formula	space group	case	theory	remark	EA [eV]	experiment
Ge3SSeTe	#8	(010) facet, 6.0 Å thick	RPBE	-	4.1	-
ordered InSe0.5S0.5	#160	ultrathin sheet, layer count 1	rVV10	doubtful	5.0	-
ScCuTe2	#156	(11-20) facet, 8.5 Å thick	HSE03	-	3.7	-
Sn2GeSeTe2	P3m1	(11-20) surface, 8.5 Å film	revPBE	-	3.9	-
La4Y2O9	#12	(001) facet, 8.8 Å thick	WC	-	0.8	-
Ge2BiSbTe5	#8	(010) facet, 12.3 Å thick	HSE06 hybrid DFT	doubtful: differences from other cells or methods may come from unequal k-meshes, smearings or other settings	3.9	-
alpha-GeSe	-	ultrathin sheet, 3 ML	DFT-LDA	-	3.9	GeSe (Pnma): electron affinity = 4.27 eV (ionisation energy less the band gap)
In3PAsSb	Imm2	(100) surface, 6.5 Å film	LAK	-	4.4	-
W2MoS6	#8	ultrathin sheet, layer count 1	rev-vdW-DF2	-	4.1	-
BP	-	(110) film, about 11 Å thick, with As for the outermost P	DFT-LDA	-	5.2	-
BN	#187	ultrathin sheet, 2 ML	rev-vdW-DF2	doubtful	1.7	BN (cubic, F-43m): electron affinity = -0.3 eV
Si3H	-	ultrathin sheet, outermost H replaced by Br	vdW-DF2	-	4.2	-
Be2Cd2HgTe5	#160	(11-20) facet, 4.3 Å thick	DFT-LDA	-	3.5	-
SnSi5	I-4m2	(100) surface, 4.0 Å film, hydrogen-capped	HSE06@PBE	-	2.9	-
TiRuTe	#216	(110) facet, 8.6 Å thick	WC	-	3.8	-
ordered Mg2Si0.5Ge0.5	#166	(11-20) facet, 9.0 Å thick	DFT (PBE)	-	3.4	-
TiSiC2	#160	(11-20) facet, 9.5 Å thick	HSE06 hybrid DFT	-	3.1	-
WSSe	P-3m1	sheet, 1 layer	optB88-vdW	doubtful	3.4	-
PbSiGe2	#160	(11-20) facet, 4.2 Å thick	DFT (PBEsol)	-	4.4	-
hexagonal K3Sb	-	(0001) facet, 10.7 Å thick	DFT (PBEsol)	-	1.8	K3Sb (hexagonal, P63/mmc): electron affinity = 1.6 eV (n-type)
K2Au2GeSe4	#70	(001) facet, 11.8 Å thick	WC	-	3.2	-
CaCl2	-	thin film exposing the (001) face, about 10 Å thick, with strontium in place of the outermost calcium	DFT (PBEsol)	-	1.5	-
Sb2Se2Te	-	neutral Se-on-Te antisite in a sheet, 35-atom cell	DFT-LDA	doubtful	4.6	-
W2MoS3Se3	-	sheet	HSE03	doubtful	3.5	-
GeSiO4	P21/c	(010) surface, 6.5 Å film	DFT (PBE)	-	5.6	-
ordered In0.5Ga0.5P	#31	(100) facet, 4.0 Å thick	DFT (PBE)	-	3.7	-
Rh2O3	R-3c	(0001) surface, 4.6 Å film	r2SCAN meta-GGA	-	4.7	-
zincblende AlN	-	(110) facet, 7.7 Å thick	HSE06 hybrid DFT	-	2.8	AlN (phase not stated): electron affinity = 1.9 eV (clean surface, approximate)
Rb2O	R-3m	(10-11) surface, 18.2 Å film	r2SCAN meta-GGA	-	1.1	-
LaScAl2O6	#44	(100) facet, 10.6 Å thick	HSE06 hybrid DFT	doubtful: the cells may differ in a second way, such as a distortion that only some of them made, so their differences needn't come from the stated change	1.7	-
alpha-PbO	#129	ultrathin sheet, 5 ML	DFT (PBEsol)	-	2.7	-
LiBiSeTe	#31	(100) facet, 4.4 Å thick	DFT-LDA	-	3.9	-